First-principles data

Q: What does DFT (r2SCAN) give for TaFeGe (Pnma)?
A: The largest atomic magnetic moment is 2.51 Bohr magnetons, the Js is 0.00 T, the magnitude of the spin polarization at the Fermi level is 0.00 % and the energy gain of the FM state over the most stable alternative spin configuration is -44 meV per magnetic atom.

Task: estimate the hybrid DFT (HSE06) result for tungsten sulfide selenide (P-3m1, No. 164).
Answer: computed minimum direct band gap 2.11 eV
As measured, WSeS (alloy, P63/mmc) has an optical gap of 1.77 eV (1 layer, micro-photoluminescence peak).

Task: estimate the DFT (r2SCAN) result for Ti3C2N (P-3m1, No. 164).
Answer: E_form -1.34 eV per atom

Q: What does r2SCAN+rVV10 give for Sc3P2 (Pnma)?
A: The elastic shear modulus is 65 GPa and the modulus of elasticity is 162 GPa.

Q: What does DFT (r2SCAN) give for MgB2O4 (Pbcn)?
A: The crystallographic density Dx is 2.69 g cm⁻³, the signed distance to the hull of all other phases (positive above) is 67 meV/atom and the cohesion energy is 6.30 eV per atom.

Q: What does DFT (r2SCAN) give for Cu2ZnSiTe2S2 (C2, No. 5)?
A: The net spin moment is 0.00 Bohr magnetons per atom.

Task: estimate the Boltzmann equation in r2SCAN+U result for TiSn2O4 (P4_2/mbc, No. 135).
Answer: proportion of κ_lat due to intermode phonon tunnelling at 300 K (Boltzmann transport, r²SCAN+U) 11.67 % and mean relative phonon linewidth at 300 K (BTE, r2SCAN+U) 3.93 %

Task: estimate the Meep, on r2SCAN result for NaFe3Al9 (C2/m, No. 12).
Answer: WGP extinction ratio at 193 nm 12.2 dB and WGP transmittance at 193 nm 31 %

Task: estimate the DFT (r2SCAN) result for TiVB4 (P6/mmm, No. 191).
Answer: E_form -0.94 eV per atom

Task: estimate the HSE06+D3 result for Sb2Te2S (R-3m).
Answer: net spin moment 0.00 Bohr magnetons per atom

Q: What does hybrid DFT (HSE06) give for AgInTeS (I212121)?
A: The net spin moment is 0.00 Bohr magnetons per atom.

Q: What does DFT (PBEsol) give for the (20-25) surface of Zr2NiAl3 (R-3m) (no spin)?
A: The E_surf is 2.13 J m⁻².

Task: estimate the DFT (r2SCAN) result for PKU-5 (Al4B6O15).
Answer: lattice contribution to the thermal conductivity at 300 K, maximized over direction (Boltzmann equation, r2SCAN functional) 23.90 W/(m·K)

Task: estimate the DFT (r2SCAN) result for FeBe3 (Pm-3m).
Answer: crystallographic density Dx 4.03 g cm⁻³, signed distance to the hull of all other phases (positive above) 12 meV/atom, cohesion energy 4.18 eV per atom and N(EF) 0.19 per eV per atom

Task: estimate the hybrid DFT (HSE06) result for Gd2Cl3 (C2/m).
Answer: computed minimum direct band gap 1.19 eV
In experiments on it, the band gap is 0.85 eV (from slope of log resistivity vs 1/T, resistivity versus temperature).

Q: What does DFT (r2SCAN) give for the (111) surface of GdAu (Cmcm)?
A: The E_surf is 0.99 J m⁻².

Q: What does r2SCAN+rVV10 give for Bi2InTe4 (R-3m)?
A: The intermediate-to-maximum principal plasma frequency ratio is 0.92, the solar absorptance αs (flat surface) is 41 %, the visible light transmission (VLT) at 10 nm film thickness is 14 %, the negative of the ratio of the real to the imaginary part of the permittivity at 633 nm is 0.00, the power reflection coefficient at 633 nm is 53 % and the difference in %R between polarizations (λ = 633 nm) is 8 points.

Task: estimate the r2SCAN+rVV10 result for a (100)-oriented surface of Sc4NCl5 (C2/m, No. 12).
Answer: E_vac − EF 2.82 eV

Task: estimate the hybrid DFT (HSE06) result for BaBiO(BO3) (Pnma, No. 62).
Answer: net spin moment 0.00 Bohr magnetons per atom

Task: estimate the PBEsol with the coupling to phonons result for Ge2Se3 (P-3m1, No. 164).
Answer: Sommerfeld constant γ 7.83 mJ/(mol K²)

Q: What does r2SCAN+U give for MgMnCr4O8 (F-43m, No. 216) (remark: without LO-TO splitting)?
A: The maximum zone-center phonon frequency (no LO-TO splitting) is 684 cm^-1.

Task: estimate the r2SCAN+rVV10 result for ordered Sb2Te1.5Se1.5 (Cm, No. 8).
Answer: volume per atom 30.1 A^3/atom

Task: estimate the r2SCANh result for ZnAlAsS (R3m, No. 160).
Answer: net spin moment 0.00 Bohr magnetons per atom

Task: estimate the HSE06+D3 result for indium(I) tetraiodoindate(III) (Pnna, No. 52).
Answer: computed minimum direct band gap 2.10 eV, crystallographic density Dx 5.04 g cm⁻³ and signed distance to the hull of all other phases (positive above) 1 meV/atom
In the lab, it shows a density of 4.71 g/cm³ (298 K).